First-principles data

Zr₃As [Pm3̄n] by HISS => calculated E_gap 0.00 eV
TiAg2In [P4mm] by DFT-PBEsol => θD^el 263.2 K
Pt2Mo-type VNi₂ by HSE12s => density of electronic states g(E) within roughly 0.2 eV on either side of the Fermi level 0.614 states/eV per atom, mean Fermi speed 5.007 10⁵ m/s
MnCu [P4/mmm], in the MnPd lattice by DFT-r2SCAN => average nearest-neighbor distance 2.710 Å, average Cu-site bond length (12 nearest neighbors) 2.771 Å
HfFeIrIn [F4̄3m], under biaxial strain of -2.4% in the (110) plane by DFT-r2SCAN => density of electronic states g(E) within roughly 0.2 eV on either side of the Fermi level 0.152 states/eV per atom, mean Fermi speed 2.172 10⁵ m/s, elastic strain energy 24.37 meV/atom, average in-plane stress (σxx + σyy)/2 (tensile > 0) -10.69 GPa
In2O3 [C2/m] by DFT-r2SCAN => D_calc 6.987 g cm⁻³, average nearest-neighbor distance 2.087 Å, length of lattice vector a 12.12 Å, b-axis length 3.306 Å, c 6.863 Å, β (conventional cell) 106.3 degrees; vs expt.: In2O3 (cubic, Ia-3): density 7.18 g/cm³ (298 K)
K3Bi3TeS2Se3 [Cm] by SCAN (remark: doubtful: it includes the strain energy of another functional's geometry) => mixing energy relative to KBiSSe and KBiTeSe in the R3m structure 16.97 meV/atom
LaAuO2 [R-3m], +1% biaxial strain in the (0001) plane by DFT-PBEsol => elastic strain energy 1.671 meV/atom, average in-plane stress (σxx + σyy)/2 (tensile > 0) 1.571 GPa
CsC₈ [P6/mmm] by DFT-HSE06 => density of electronic states g(E) within roughly 0.2 eV on either side of the Fermi level 0.179 states/eV per atom
Ti₂Cu₃ [C2/m] by DFT-r2SCAN => lowest zone-centre optic mode frequency (negative when imaginary) 134.8 cm⁻¹
1T-TaS2 [P-3m1], +3.6% uniaxial strain along [11-20], other dimensions held by optB88-vdW (remark: without LO-TO splitting) => top zone-centre optical mode 359 cm⁻¹; vs expt.: unstrained TaS2 (2H, P63/mmc): highest zone-centre phonon 404 cm⁻¹ (single crystal, 300 K, Raman spectroscopy)
MoTi3CN [Amm2] by SOGGA => average volume per atom 12.2 Å^3/atom
Sc₃Se₂S₂ [C2/m], under biaxial strain of +3% in the (001) plane by MACE-MPA-0 (machine-learned potential) (remark: without LO-TO splitting) => top zone-centre optical mode 255 cm⁻¹
NaAlSnTe₂Se₂ [C2] by PET-OMat-S (machine-learned potential) => average volume per atom 34.5 Å^3/atom
In3NbO4 [Imm2] by DFT (LDA) => average volume per atom 17.4 Å^3/atom
Mg₅C [R3̄m] by HISS => calculated E_gap 0.00 eV